DFT results

r²SCAN+rVV10 run on GaAlN2 (Pna21), (320) surface finished: surface energy = 2.45 J/m2
r²SCAN run on CoCu₄Ge (P2₁/m, no. 11) finished: energy of formation = 0.06 eV/atom
r²SCAN run on Sc7AlO12 (R-3), (21-34) surface finished: ionization energy = 5.67 eV
r²SCAN run on ordered Mg₀.₅Cd₀.₅BeS₂ (P222₁, no. 17) finished: bulk modulus = 76 GPa
the study of doping limits (r²SCAN, against HSE06's band edges) run on MgCd₂O₃ (Immm, no. 71) finished: p-type doping limit above the valence-band top = 0.56 eV, n-type doping limit below the conduction-band bottom = -0.94 eV
HSE run on AgCuZnSiTe₄ (Pc, no. 7) finished: energy of formation = -0.29 eV/atom
r²SCAN run on FeRuIrGe (P4/nmm, no. 129), (001) slab finished: work function = 4.81 eV
r²SCAN run on ZnAl2GeP4 (I-4) finished: bulk modulus = 88 GPa
r²SCAN+D4 run on laitakarite (Bi₄Se₂S) finished: energy of formation = -0.31 eV/atom
r²SCAN+D4 run on β′-As2Te3 (P21/m) finished: bulk modulus = 24 GPa; vs experimental value: As2Te3 (C2/m): bulk modulus 24 GPa (powder, high-pressure X-ray diffraction)
r²SCAN+rVV10 run on CsBa₄Sn₄ (Pmmn, no. 59) finished: mean surface energy of the equilibrium shape = 0.21 J/m², share of the equilibrium shape on its main form of face = 70 %, flatness of the equilibrium shape = 4, elongation of the equilibrium shape = 1.3, formation energy of a 5 nm particle = -0.631 eV per atom
r²SCAN run on Cu₂Mg₁₀Zn₁₃Te₂₄ (Pm, no. 6) finished: energy of formation = -0.71 eV/atom